PBEsol+SOC gives a slab model of the (0001) surface of Co2Se3 (about 10 Å thick, with Cr for the outermost Co) (remark: doubtful: a label or description may not fit the structure that was computed) a largest spin moment on one atom of 2.576 μB.

HSE03 predicts that FePbO3 in #148 (remark: doubtful: the run may have ended in a false, metastable or unconverged electronic or spin state) has a largest spin moment on one atom of 2.106 μB. When FePbO3 (charge-ordered orthorhombic perovskite superstructure, Cmcm) is measured, the ordered moment is 3.8 μB (for Fe, 2 K, neutron powder diffraction).

hybrid DFT (HSE06) gives Fe2Ga2S5 in #164 (remark: not the ground state) a largest spin moment on one atom of 3.595 μB.

DFT (r2SCAN) gives the (11-20) surface of AgCuF6 in R-3 (7.9 Å film) a largest spin moment on one atom of 0.036 μB.

HSEsol predicts that rock-salt NdN has a largest spin moment on one atom of 2.859 μB. In the lab, it shows an ordered moment of 2.69 μB (for Nd, powder neutron diffraction).

TASK gives a neutral Sb vacancy defect (VSb) (4-fold site) in RbMg4Sb3 in #123 (32-atom cell) a largest spin moment on one atom of 0.034 μB.

rMS-RPBEl predicts that NpOI in P4/nmm has a largest spin moment on one atom of 3.925 μB.

HLE16 gives Cs4CdNi3F12 in #166 a largest spin moment on one atom of 1.622 μB.

r2SCAN+rVV10 predicts that an atomically thin sheet of VOBr2 in #71 (3 layers) has a largest spin moment on one atom of 0.905 μB.

DFT (PBEsol) predicts that Hg incorporated on the Ga sublattice (HgGa) in MnFeNiGa in #216 (1 in 8) has a largest spin moment on one atom of 2.832 μB.

DFT (r2SCAN) predicts that the Fe6Ga2Al (100) surface in #12 (7.9 Å film) has a largest spin moment on one atom of 3.153 μB.

DFT (PBEsol) gives the (010) surface of La2MnNiO6 in P21/c (10.8 Å film) a largest spin moment on one atom of 2.618 μB.